compound & space group & system & experimental value & method & remark & mean atomic volume [Å³ per atom] \\
\hline
Y2Si & R-3m & - & - & LAK & - & 30.8 \\
hexagonal Ni$_{3}$La$_{2}$Ge & No. 187 & -0.5% biaxial strain in the (0001) plane & - & DFT-PBEsol & - & 19.3 \\
rhombohedral MgBaS$_{2}$O$_{8}$ & No. 148 & - & - & MACE-MPA-0 (machine-learned potential) & - & 13.2 \\
tetragonal SnBeLi$_{2}$S$_{4}$ & No. 82 & - & - & MACE-MPA-0 (machine-learned potential) & - & 19.9 \\
HgTlAlSeTe3 & P1 & - & - & DFT (r2SCAN) & - & 33.1 \\
trigonal LaLi$_{2}$AgP$_{2}$ & No. 164 & +1.5% uniaxial strain along [0001] & - & DFT (LDA) & - & 17.0 \\
Nb2W2CN3 & Pm & - & - & DFT (r2SCAN) & - & 10.6 \\
rhombohedral AuLuSSe & No. 166 & - & - & DFT (LDA) & - & 21.0 \\
Ba2CaWO6 & I4/m & - & volume = 14.76 Å³/atom (diffraction) & MS-PBEl & - & 15.3 \\
tetragonal Bi$_{2}$AlIn & No. 115 & - & - & PBEsol+D3(BJ)-ATM+SOC & - & 34.0 \\
tetragonal Al$_{2}$Cd$_{3}$O$_{6}$ & No. 139 & at 6 GPa & - & hybrid DFT (HSE06) & - & 10.9 \\
wurtzite GaAs & P63mc & - & GaAs (F-43m): volume = 22.59 Å³/atom (diffraction) & SOGGA & - & 22.4 \\
antiperovskite Li3OBr & Pm-3m & - & volume = 13.35 Å³/atom (diffraction) & DFT-PBEsol & - & 12.2 \\
Pd (palladium) & - & - & volume = 14.75 Å³/atom (diffraction) & optB88-vdW & - & 15.4 \\
wurtzite indium monoarsenide & No. 186 & -0.8% uniaxial strain along [0001] & unstrained InAs (F-43m): volume = 27.79 Å³/atom (diffraction) & rev-vdW-DF2 & - & 29.5 \\
SnPb3Ge4 & P3m1 & - & - & r2SCAN+rVV10 & - & 30.4 \\
tetragonal SnCa$_{3}$Se$_{4}$ & No. 123 & - & - & DFT (r2SCAN) & - & 26.6 \\
orthorhombic InTl$_{3}$Fr$_{2}$Cl$_{6}$ & No. 38 & - & - & DFT-PBEsol & doubtful: the cells may differ in a second way, such as a distortion that only some of them made, so their differences needn't come from the stated change & 36.1 \\
orthorhombic Pb$_{3}$Ge$_{5}$ & No. 25 & - & - & SevenNet-l3i5 (machine-learned potential) & - & 30.4 \\
orthorhombic MoTa$_{5}$ & No. 65 & - & - & r2SCAN+SOC & - & 17.6 \\
monoclinic Bi$_{4}$TeSe$_{5}$ & No. 8 & - & - & BEEF-vdW & - & 32.9 \\
rhombohedral Zn$_{2}$CdMgS$_{4}$ & No. 160 & -2.4% uniaxial strain along [11-20] & - & DFT (LDA) & - & 20.5 \\
rhombohedral WNa$_{3}$O$_{3}$F$_{3}$ & No. 146 & +1.2% uniaxial strain along [0001] & - & PET-MAD-S 1.6 (machine-learned potential) & - & 13.2 \\
tetragonal LuSbTe & No. 139 & - & - & mBEEF & - & 26.5 \\